| Formula | Symmetry | System | Functional | Remark | Result | measured |
|---|---|---|---|---|---|---|
| NbSe2 | P63/mmc | - | r2SCAN+rVV10 | - | lattice constant a 3.478 Å; lattice constant c 25.12 Å | a = 3.44, c = 25.24 Å (4H, phase reported at Nb excess x 0.05-0.17) |
| GdTe3 | Cmcm | sheet, 2 layers | rVV10 | - | theoretical band gap 0.00 eV | - |
| NbS2H | R3m | two-dimensional crystal, 1 layer | LDA | - | ionization energy 6.86 eV | - |
| ordered Mg0.25Zn0.75Te (11-20) surface | P3m1 | 8.7 Å film | HSE06 | - | theoretical band gap 3.03 eV | bulk Mg0.25Zn0.75Te (alloy, F-43m): band gap 2.4 eV (UV-vis-NIR transmittance) |
| ScTeI | Pmmn | two-dimensional crystal, 3 layers | r2SCAN+D3(BJ) | doubtful | mean electron effective mass 1.20 m_e | - |
| FePd3Au | C2/c | neutral V_Pd (next to 3 Au, 2 Fe and 7 Pd), 30-atom cell, from the pure elements | PBEsol | - | formation energy 1.50 eV | - |
| Ir2ZnGa | P4/mmm | - | vdW-DF-C09 | - | theoretical band gap 0.00 eV | - |
| Ni2AlP (010) surface | P21/c | 5.4 Å film | HISS | - | work function 5.06 eV | - |
| TiSn4S5Se5 | - | Bi_S (site 1 of 5) in a sheet, 1 in 10 | PBEsol | doubtful: it relaxed to a cell whose proportions differ from the given one's by over 8% | net spin moment of the cell 0.313 μB; largest spin moment on one atom 0.048 μB | - |
| ZrPtGa2 | Pnma | - | HSE12 | - | theoretical band gap 0.00 eV | - |
| chalcopyrite CuInS2 | I-42d | Hf substituting for Cu, 1 in 8 | PBEsol | doubtful: the moment doesn't fit the electron count, so bands are partly filled on this k-mesh | net spin moment of the cell 0.554 μB; largest spin moment on one atom 0.126 μB | - |
| RbK2H2F | I4/mmm | - | r2SCAN | - | theoretical smallest direct gap 4.286 eV | - |
| NbW3Mo2C3 | P3m1 | Ti substituting for Nb, 1 in 4 | r2SCAN+rVV10 | - | substitution energy -0.72 eV | - |
| ordered InP0.5As0.5 (010) surface | Cm | 8.5 Å film | HSE12 | - | theoretical band gap 1.94 eV | - |
| Au3InSnBi | R3 | neutral Bi_i, 24-atom cell | r2SCAN+D3(BJ)-ATM | doubtful: the cells may differ in a second way, such as a distortion that only some of them made, so their differences needn't come from the stated change | density of states within about 0.4 eV of the Fermi level 0.374 states/eV per atom | - |
| Al7P3As4 | R3m | neutral As_Al (site 1 of 7), 42-atom cell | r2SCAN | - | mean outward shift of the defect site's first shell of neighbours 0.143 Å; largest shift of a host atom 0.213 Å | - |